{"compound": "Mn4WNb", "space_group": "P-3m1", "system": "+3% biaxial strain parallel to (0001)", "method": "HSE06 hybrid DFT", "atomic volume [Å^3/atom]": 12.7}
{"compound": "Sr2Zn2GeSn", "space_group": "P-6m2", "method": "HSE12s", "average DOS within approximately ±0.2 eV of the Fermi level [states/eV per atom]": 0.184, "G_VRH [GPa]": 34.85, "Hill-averaged Young's modulus [GPa]": 82.48, "c11 [GPa]": 114.3, "c12 [GPa]": 23.85, "c13 [GPa]": 20.74}
{"compound": "Ga2AgMg6", "space_group": "P-62m", "method": "HISS", "K_0 [GPa]": 50}
{"compound": "Zn3BeTe4", "space_group": "P-4m2", "method": "SevenNet-0 (machine-learned potential)", "heat of formation [eV per atom]": -0.45}
{"compound": "Ga2BaB2O7", "space_group": "R32", "method": "DFT (PBEsol)", "electron effective mass [m0]": 0.57}
{"compound": "PdCo", "space_group": "R-3m", "system": "under 6 GPa", "method": "DFT (PBEsol)", "magnetic moment [Bohr magnetons per atom]": 1.07, "expt.": "PdCo (alloy, Fm-3m) at ambient pressure: saturation moment per atom 1.165 μB (magnetic induction)"}
{"compound": "NiV5Nb3", "space_group": "Imm2", "method": "DFT (PBEsol)", "average DOS within approximately ±0.2 eV of the Fermi level [states/eV per atom]": 1.070}
{"compound": "In2C3N6", "space_group": "C2/m", "method": "AM05", "calculated lowest direct bandgap [eV]": 1.506}